According to MACE-MPA-0 (machine-learned potential), PbBiSbB2O7 (space group R3, #146) has an atomic volume of 14 A^3/atom. According to HSE, Zr3Pt4Sb2As2 (space group I-42m, #121) has a computed direct band gap of 1.554 eV. According to HSE, Na2CN2 (space group C2/m) has an atomic volume of 13 A^3/atom. At the PET-OMat-S (machine-learned potential) level, TiFeSi (space group P63/mmc) shows a softest optical mode frequency at q = 0 (negative if unstable) of -160.8 cm-1. At the rev-vdW-DF2 level, CoTeBr (space group P21/m, #11) shows a formation energy from the elements of -0.4 eV/atom. According to MACE-MPA-0 (machine-learned potential), CdNi5 (space group P-62m, #189) has a bulk modulus K of 126 GPa. According to HSE, HgSbSe2I (space group C2/m, #12) has a computed direct band gap of 1.912 eV. According to HSE06+D3, C7H7BrN2S (space group P-1, #2) (at 3 GPa) has an atomic volume of 10 A^3/atom. As measured, C7H7BrN2S (P-1) at ambient pressure has a volume of 11.90 Å³/atom (100 K, diffraction). According to MACE-MPA-0 (machine-learned potential), BaCaCu4O6 (space group Pmm2, #25) has an atomic volume of 14 A^3/atom. According to DFT-LDA, rock-salt tin(II) sulfide (space group Fm-3m, #225) (remark: doubtful: it includes the strain energy of another functional's geometry) has a ΔE (vs. Imm2 phase) of -36.07 meV atom⁻¹. According to TM, La2GaAl2Sn (space group P-6m2, #187) has an atomic volume of 25 A^3/atom. According to GGA-PBEsol, NaScRuH6 (space group F-43m, #216) has a theoretical density of 3.898 g/cm³, an avg. NN distance r_NN of 1.842 angstrom, an a-axis length of 6.682 angstrom and a mean distance d_avg of the 12 nearest atoms from the Sc site of 2.362 angstrom. According to MACE-MPA-0 (machine-learned potential), HfMnO4 (space group P21/c) has a softest optical mode frequency at q = 0 (negative if unstable) of 79.18 cm-1. At the DFT-LDA level, Co2Pt (space group Cmcm, #63) ([100] axis strained uniaxially by -2.4%) shows a density of states N(E) averaged over approximately E_F ± 0.2 eV of 0.800 states/eV per atom, a spin polarisation of the electronic states near the Fermi level of -55.43 %, a largest atomic spin magnetic moment of 1.711 μ_B, an E_MCA (positive: easy axis, negative: easy plane) of 0.398 meV atom⁻¹, a magnetocrystalline anisotropy constant K (K > 0 for an easy axis) of 5.446 MJ/m³ and a m_L (most magnetic element) of 0.046 μ_B. According to GGA-PBEsol, InB3AsSb3 (space group Pmm2, #25) has an atomic volume of 21 A^3/atom. According to GGA-PBEsol, Ag4CaBi2 (space group C2/m, #12) has a theoretical density of 9.458 g/cm³, an avg. NN distance r_NN of 2.903 angstrom, an a-axis length of 8.531 angstrom, a cell parameter along the b axis of 4.608 angstrom, a lattice constant c of 8.188 angstrom and a ∠(a, c) of the conventional cell of 104.0 deg. At the AK13 level, Al4B3P3As4 (space group R3m, #160) ([0001] axis strained uniaxially by +1.5%) shows a conduction-band effective mass of 0.23 mₑ. According to r²SCAN, LaBi2O4I (space group P4/mmm, #123) has a bulk modulus K of 66 GPa. According to PET-OMAD-S (machine-learned potential), La4Y3AlO12 (space group P-1, #2) (biaxial ε_∥ = +1.2%, (100) plane) has an E(ε) − E(0) of 2.388 meV atom⁻¹ and a mean in-plane stress (negative in compression) of 2.075 GPa. At the GGA-PBEsol level, RbAg2TlSe2 (space group C2/m, #12) shows a computed band-gap energy of 0.3 eV. According to mTASK, BaLaPSe (space group R3m, #160) (lattice fixed to that of SrLaPSe) has a hole effective mass m_h* harmonically averaged over directions of 0.720 mₑ. According to DFT-LDA, ScCoBC (space group Pmc21) has a density of states N(E) averaged over approximately E_F ± 0.4 eV of 0.616 states/eV per atom. According to GAM, PtSn2Ta2S10 (space group P-3m1, #164) has a density of states N(E) averaged over approximately E_F ± 0.4 eV of 0.251 states/eV per atom. At the r²SCAN level, Sr2Ni3ZnGe4 (space group P-4m2, #115) (lattice fixed to that of Sr2Pt3ZnGe4) shows a bulk modulus K of 51 GPa. At the GGA-PBEsol level, NaLaSn2O6 (space group P4/mmm, #123) shows an atomic volume of 13 A^3/atom. According to r²SCAN, AgMnTiS4 (space group Imma, #74) has a magnetization M of 0.0 μB/atom. According to MACE-MPA-0 (machine-learned potential), FeMn (space group Pmma, #51) has an atomic volume of 10 A^3/atom. According to HSE, Ag5Al6 (space group Immm, #71) (lattice fixed to that of Ir5Al6) has a computed band-gap energy of 0.0 eV. According to HSE, Rb2SrSn2S4 (space group C2/m, #12) (biaxial ε_∥ = +1%, (001) plane) has a maximum first-shell S–neighbour separation r_max of 3.296 angstrom and a strain component in the direction normal to (001) of -0.506 %. At the MS-B86bl level, Mn2Pd4SiGe (space group Amm2, #38) (NM calculation) shows a density of states N(E) averaged over approximately E_F ± 0.4 eV of 1.000 states/eV per atom. According to r²SCAN, titania(B) ([100] axis strained uniaxially by +0.5%) has a computed band-gap energy of 3.2 eV. In the lab, TiO2 (TiO2 (B), C2/m) shows a band gap of 3.0 eV (n-type). According to vdW-DF3-opt1, Sc2CI2 (space group P-3m1, #164) (biaxial ε_∥ = -1.5%, (0001) plane) has an E(ε) − E(0) of 5.394 meV atom⁻¹ and a mean in-plane stress (negative in compression) of -2.615 GPa.